Calculated properties

Crystal	Space group	Functional	V/N [Å³/atom]	measured
Al2GeTe2	P21/m, monoclinic	r²SCAN+rVV10	31	-
Ca3TeO6	P21/c	HSE06	13	-
Co4Ni5	I4/mmm	r2SCAN	11	-
Ag3Ir3O11	Pn-3, cubic	r2SCAN	12	-
Cs3InTa2F14	P21/m	r2SCAN	20	-
Nb5Se8	P63/mmc, hexagonal	r²SCAN+rVV10	21	-
HfAl2	Cmmm, orthorhombic	r2SCAN	17	-
Cu2MgSiTe4	I-4	r²SCAN+rVV10	27	-
Ga2GeS	I-42d, tetragonal	r²SCAN+rVV10	22	-
YPdAu	I4mm, tetragonal	r2SCAN	20	-
Y4Zr3N8	P4132, cubic	HSE06	14	-
ditantalum pentoxide	C2/c, monoclinic	r2SCAN	15	Ta2O5 (Pmmm): volume 12.73 Å³/atom (diffraction)
RbBaCaH3S	P4/nmm, tetragonal	r2SCAN	23	-
NaTl4In5Se10	I4/mcm, tetragonal	r²SCAN+rVV10	27	-
Hg3Se2S	Cc, monoclinic	r²SCAN+rVV10	28	-
ScNiRhIn	F-43m, cubic	r2SCAN	16	-
zirconium diphosphide	I4/mcm, tetragonal	r2SCAN	18	ZrP2 (Pnma): volume 16.69 Å³/atom (diffraction)
niobium iron antimonide	Pnma, orthorhombic	r2SCAN	17	-
Li2Ni3FeSc2O8	C2, monoclinic	r²SCAN+U	10	-
LiAs4S6I	P-31m, trigonal	HSE06+D3	24	-
CuAl5O8	P4332	r2SCAN	9	-
CaAgN	I4/mmm, tetragonal	r²SCANh	18	-
Mg4In4SiTe12	P3, trigonal	r²SCAN+rVV10	33	-
Zn2O(SeO3)	P213, cubic	r2SCAN	13	-
Cu24Al7Sb	Pm-3m, cubic	LDA	12	-
Ge2MoN4	P-6m2, hexagonal	r²SCANh	12	-
K2CN2	C2/m	r²SCAN+rVV10	18	-
Rb2Ni9In11	R-3m	r²SCAN+rVV10	20	-
Ca2GaPN4	I-4, tetragonal	r2SCAN	12	-
Sc5CoGa2	Pbam	r2SCAN	19	-
GdAl22O34	P-1, triclinic	r2SCAN	11	-
Na12Nb4O15(O2)	P1	HSE06	12	-